DFT results

Task: estimate the DFT (PBEsol) result for MnFe3CoNi in Pm, no. 6 (lattice fixed to that of MnFe3PdNi).
Answer: density of electronic states g(E) within roughly 0.2 eV on either side of the Fermi level 1.463 states/eV per atom, spin polarization near E_F -10.63 % and largest atomic spin magnetic moment 2.510 μB

Task: estimate the MACE-MPA-0 (machine-learned potential) result for Bi6O8Te in R-3.
Answer: E_f -1.22 eV/atom

Q: What does PBEsol+DMFT give for MnCr2PbSe6 in R3?
A: The largest paramagnetic-state d-shell local moment at long times is 3.605 μB and the max. d-shell μ_inst is 3.777 μB.

Q: What does r²SCANh give for LiLuO2 in I41/amd?
A: The calculated direct gap E_g,dir is 5.557 eV.

Task: estimate the r²SCAN+rVV10 result for Mo2VReTe8 in Imm2, no. 44 (-2% biaxial strain parallel to (010)).
Answer: calculated direct gap E_g,dir 0.885 eV

Q: What does DFT-LDA give for GaNbO4 in C2/m, no. 12 (+1.5% strain along the [100] axis, no transverse cell relaxation) (remark: doubtful)?
A: The hole effective mass (harmonic mean over directions) is 2.683 m_e.

Q: What does HSE06 hybrid DFT give for CaCoAs2 in P4/nmm, no. 129 (6 GPa)?
A: The density of electronic states g(E) within roughly 0.2 eV on either side of the Fermi level is 0.306 states/eV per atom.

Task: estimate the r2SCAN meta-GGA result for SnC in P21/m, no. 11 (2.5 GPa).
Answer: density of electronic states g(E) within roughly 0.2 eV on either side of the Fermi level 0.293 states/eV per atom

Q: What does DFT (PBEsol) give for Cr2NbVO8 in P2/m?
A: The calculated band gap is 0.00 eV.

Q: What does DFT (PBEsol) give for CdNi5 in Cmmm?
A: The calculated band gap is 0.00 eV.

Task: estimate the DFT (PBEsol) result for InGaAl3Sb5 in Cm (+1.6% biaxial strain in the (001) plane).
Answer: V/N 30.7 Å3/atom

Q: What does r2SCAN meta-GGA give for Pd7Al in I4/mmm (-1.6% biaxial strain in the (001) plane)?
A: The ε_⊥ (normal to the (001) plane) is 2.271 %.

In experiments on unstrained AuCu (P4/mmm), the volume is 14.39 Å³/atom (diffraction).
Task: estimate the MACE-MPA-0 (machine-learned potential) result for L10 AuCu in P4/mmm (-3% biaxial strain in the (100) plane).
Answer: V/N 15.0 Å3/atom

Q: What does rSCAN give for In2Al4N3As3 in P3m1, no. 156 (applied [0001]–[1-100] shear of +4.5%)?
A: The calculated band gap is 0.00 eV.

Q: What does GW (G₀W₀@r²SCAN) give for SrLaInO4 in I4mm, no. 107?
A: The calculated band gap is 4.53 eV.

Task: estimate the CHGNet 0.3.0+D3(BJ) (machine-learned potential) result for a sheet of In2O.
Answer: lowest Γ-point phonon frequency excluding acoustic modes (imaginary reported as negative) -222.9 cm^-1

Task: estimate the MGGAC result for MoRuCo in Amm2, no. 38 (-0.5% biaxial strain parallel to (001)).
Answer: density of electronic states g(E) within roughly 0.2 eV on either side of the Fermi level 0.883 states/eV per atom

Q: What does DFT (PBEsol) give for SrNiPb2 in Cmcm (at 1.5 GPa)?
A: The calculated band gap is 0.00 eV.

Experiment gives unstrained MoO3 (Pnma) an optical gap of 3.05 eV (approximate).
Q: What does HSE06 hybrid DFT give for MoO3-II in P21/m (-1.5% biaxial strain in the (001) plane)?
A: The calculated band gap is 2.93 eV.

Task: estimate the SevenNet-0 (machine-learned potential) result for Ru9Al in P-6m2.
Answer: C44 24.68 GPa, Poisson's ratio ν_H in the Hill approximation 0.445, longitudinal acoustic velocity (polycrystalline average) 5.271 km/s, transverse acoustic velocity v_T in polycrystalline form 1.662 km/s and Debye temperature from elastic wave velocities 233.7 K

Q: What does MS1 give for BaAg2MnS4 in I222, no. 23?
A: The magnetic moment per atom is 0.40 μB per atom.

Q: What does DFT (PBEsol) give for Hf3Ta2N5 in C2/m, no. 12?
A: The V/N is 11.0 Å3/atom.

Task: estimate the DFT (PBEsol) result for GeSn4S2Te3 in I4/mmm, no. 139.
Answer: E_f -0.25 eV/atom

Q: What does DFT (PBEsol) give for Zr3PtNiAgAl3 in P-62c, no. 190?
A: The V/N is 17.1 Å3/atom.